Os$_{2}$In$_{2}$O$_{7}$ in Fd-3m / SevenNet-0 (machine-learned potential) (remark: without LO-TO splitting) / ω$_{max}$(Γ) 634 cm^-1
AlAs, under uniaxial strain of +0.75% in the [111] direction / PBEsol (remark: without LO-TO splitting) / ω$_{max}$(Γ) 352 cm^-1; vs measured: unstrained AlAs (zinc blende, F-43m): highest zone-centre phonon = 363 cm⁻¹ (Raman)
CdPbSSe in R3m / PET-OMat-S (machine-learned potential) (remark: without LO-TO splitting) / ω$_{max}$(Γ) 198 cm^-1
NiSi$_{2}$ in Fm-3m / PET-MAD-S 1.6 (machine-learned potential) (remark: without LO-TO splitting) / ω$_{max}$(Γ) 330 cm^-1
CuAu-I ordered In$_{0.5}$Ga$_{0.5}$As in P-4m2, +1.5% biaxial strain parallel to (001), zero out-of-plane strain / vdW-DF-C09 (remark: without LO-TO splitting) / ω$_{max}$(Γ) 227 cm^-1
Au$_{5}$Sb in R32 / PET-OMat-S (machine-learned potential) (remark: without LO-TO splitting) / ω$_{max}$(Γ) 126 cm^-1
PtCoFe$_{2}$ in P2/m / PET-OMat-S (machine-learned potential) (remark: without LO-TO splitting) / ω$_{max}$(Γ) 272 cm^-1
CsAg2SbTe4 in I-42m / PET-OMAD-S (machine-learned potential) (remark: without LO-TO splitting) / ω$_{max}$(Γ) 185 cm^-1
InS in Fm-3m / LDA (remark: without LO-TO splitting) / ω$_{max}$(Γ) 148 cm^-1; vs measured: InS (Pnnm): highest zone-centre phonon = 317.6 cm⁻¹ (single crystal, 300 K, Raman scattering)
ordered Si$_{0.5}$Ge$_{0.5}$ in Pmm2, (001) plane strained biaxially by +3% / r2SCAN (remark: without LO-TO splitting) / ω$_{max}$(Γ) 458 cm^-1; vs measured: Si0.5Ge0.5 (diamond-type random alloy, Fd-3m): highest zone-centre phonon = 490 cm⁻¹ (film, 300 K, Raman scattering)
SnHfO$_{4}$ in Cmmm, under uniaxial strain of -1% in the [010] direction / PET-MAD-S 1.6 (machine-learned potential) (remark: without LO-TO splitting) / ω$_{max}$(Γ) 790 cm^-1
Bi$_{2}$NiCoIn$_{2}$ in R3m / PET-OMat-S (machine-learned potential) (remark: without LO-TO splitting) / ω$_{max}$(Γ) 158 cm^-1
MgGeV$_{2}$O$_{8}$ in Amm2 / PET-OMat-S (machine-learned potential) (remark: without LO-TO splitting) / ω$_{max}$(Γ) 878 cm^-1
ordered Ge$_{0.75}$Si$_{0.25}$O$_{2}$ in C2, (010) plane strained biaxially by +1.6% / PBE (remark: without LO-TO splitting) / ω$_{max}$(Γ) 1032 cm^-1
InAu$_{4}$Sb in F-43m / MACE-MPA-0 (machine-learned potential) (remark: without LO-TO splitting) / ω$_{max}$(Γ) 176 cm^-1
MgGeN$_{2}$ in R3m, +1.6% biaxial strain parallel to (0001), zero out-of-plane strain / r2SCAN (remark: without LO-TO splitting) / ω$_{max}$(Γ) 817 cm^-1